Q: What does SevenNet-0 (machine-learned potential) give for a (11-20) slab of ZnGeN2 (space group R3m) (8.1 Å film)?
A: The surface energy is 1.05 J/m2.

Q: What does PBE give for a (010) slab of Fe3CoPdNi (space group Amm2) (3.7 Å film)?
A: The mean distance to the nearest neighbour is 2.425 Å, the distance between the film's outermost nuclei is 2.766 Å and the shortest distance between two atoms is 2.356 Å.

Task: estimate the WC result for a (11-20) slab of wurtzite ZnSe (4.0 Å film) (remark: doubtful: it includes the strain energy of another functional's geometry).
Answer: surface energy 0.40 J/m2
When ZnSe (F-43m) is measured, the surface energy is 0.6 J/m² ((110) face, fracture energy, fracture experiments).

Q: What does WC give for As substituting for O (site 1 of 2) in Mg2ZnO3 (space group Immm) (16.7% As) (remark: doubtful: the moment doesn't fit the electron count, so bands are partly filled on this k-mesh)?
A: The net spin moment of the cell is 0.640 μB and the largest spin moment on one atom is 0.398 μB.

Q: What does PBEsol give for the (001) surface of ScAlO3 (space group C2/m) (5.8 Å film)?
A: The ionization energy is 6.58 eV.

Task: estimate the PBE result for a 2D form of SiGeAsP.
Answer: electron affinity 3.95 eV

Task: estimate the GLLB-SC result for neutral sulfur on the selenium site (S_Se) in Cd4SSeTe2 (space group R3m) (32-atom cell).
Answer: computed widest gap near the Fermi level 0.595 eV and computed gap between filled and empty levels 0.595 eV

Task: estimate the r2SCAN result for a 2D form of NbMoO4 (remark: doubtful).
Answer: density of states within about 0.4 eV of the Fermi level 0.305 states/eV per atom

Task: estimate the r2SCAN result for a neutral Al vacancy in C15 CaAl2 (space group Fd-3m) (24-atom cell).
Answer: density of states within about 0.4 eV of the Fermi level 0.457 states/eV per atom

Task: estimate the PBE+rVV10L result for a 2D form of InTeI (space group P21/c) (2 layers).
Answer: ionization energy 6.07 eV

Task: estimate the RPBE result for WTeMoO9 (space group Amm2) (remark: doubtful: it includes the strain energy of another functional's geometry).
Answer: energy of mixing from W2MoO9 and Te2MoO9 in the Cmmm structure -19.13 meV/atom

Task: estimate the PBE result for the (001) surface of SrSi2 (space group P4332) (6.5 Å film) (remark: doubtful: it includes the strain energy of another functional's geometry).
Answer: surface energy 0.82 J/m2

Q: What does PBEsol give for a neutral hydrogen interstitial (H_i) in tetragonal Zn3P2 (40-atom cell)?
A: The computed widest gap near the Fermi level is 0.549 eV and the computed gap between filled and empty levels is 0.000 eV.
In the lab, undoped Zn3P2 (tetragonal, P42/nmc) shows a band gap of 1.5 eV (direct).

Task: estimate the PBEsol result for the (10-10) surface of delta′-NbN (space group P63/mmc) (5.2 Å film).
Answer: work function 3.59 eV
As measured, NbN (phase not stated) has a work function of 3.92 eV.

Q: What does PBEsol give for a neutral silicon vacancy (V_Si) in TaNiSi (space group F-43m) (24-atom cell)?
A: The density of states within about 0.4 eV of the Fermi level is 0.463 states/eV per atom.

Q: What does PBE give for TiMo3N4 (space group P-6m2)?
A: The elastic constant C33 is 688.3 GPa, the elastic constant C44 is 215.3 GPa and the Poisson's ratio (Hill average) is 0.232.

Q: What does AM05 give for a (001) slab of FeB-type TiSi (10.0 Å film) (remark: doubtful: it includes the strain energy of another functional's geometry)?
A: The surface energy is 2.77 J/m2.

Task: estimate the PW91 result for a (110) slab of NiCuAl2 (space group P4/mmm) (4.1 Å film) (remark: doubtful: it includes the strain energy of another functional's geometry).
Answer: surface energy 1.21 J/m2

Task: estimate the LDA result for PdSn4 (space group Ccce) (remark: doubtful).
Answer: density of states within about 0.2 eV of the Fermi level 0.331 states/eV per atom

Task: estimate the LDA result for the (11-20) surface of Zn2SSe (space group P3m1) (7.8 Å film) (remark: doubtful: it includes the strain energy of another functional's geometry).
Answer: surface energy 0.50 J/m2

Task: estimate the WC result for copper at the gold position (Cu_Au) (next to 9 Au and 3 Sn) in Au5Sn (space group R32) (20% Cu).
Answer: density of states within about 0.4 eV of the Fermi level 0.273 states/eV per atom

Q: What does PBE+D3(BJ) give for VCl3 (space group R-3)?
A: The formation energy is -1.33 eV/atom.
Experimentally, VCl3 (R-3) has a formation enthalpy of -580.8 kJ/mol (298 K, standard value quoted from the CRC Handbook).

Q: What does optB86b-vdW give for a (11-20) slab of Li2ZnSi3 (space group P3m1) (6.1 Å film)?
A: The computed band gap is 0.00 eV.

Q: What does r2SCAN give for a (010) slab of TaW6 (space group Fmmm) (4.5 Å film)?
A: The work function is 4.69 eV.